gamma-GeTe (Pnma); LDA; GH: 45.55 GPa; E_Hill: 103.3 GPa; VRH Poisson's ratio: 0.134 [experimental value: GeTe (R3m): shear modulus = 23.4 GPa (ultrasonic pulse-echo time of flight), Poisson's ratio = 0.27 (resonant ultrasound spectroscopy at room temperature); GeTe (rhombohedral, R3m): Young's modulus = 58.5 GPa (ceramic, 300 K, derived from ultrasonic sound velocities)]
InAu2Sb3 (P3m1); SCAN; mean density of states in a window of roughly ±0.2 eV centred on EF: 0.554 states/eV per atom
NbMo3S6Se2 (Pm); r²SCAN+rVV10; theoretical VBM–CBM gap: 0.00 eV
BaFe2HfO6 (R3), (0001) biaxial strain, ε = -3.6%; PBEsol; average volume per atom: 11.6 Å³/atom
Ca2AlTaO6 (P4/mmm); PBE (remark: doubtful); electron effective mass m*: 0.42 m_e
HfRhGe (P-62m), (0001) biaxial strain, ε = +1.5%; PET-OMAD-S (machine-learned potential); average volume per atom: 16.2 Å³/atom
GeSi3C6 (Cm), -1% biaxial strain in the (001) plane; MACE-MPA-0 (machine-learned potential) (remark: doubtful: it relaxed to a cell whose proportions differ from the given one's by over 8%); average volume per atom: 10.2 Å³/atom
InAl2P3 (P3m1), uniaxial strain ε = +1% along [1-100]; PBEsol; theoretical minimum direct band gap: 1.605 eV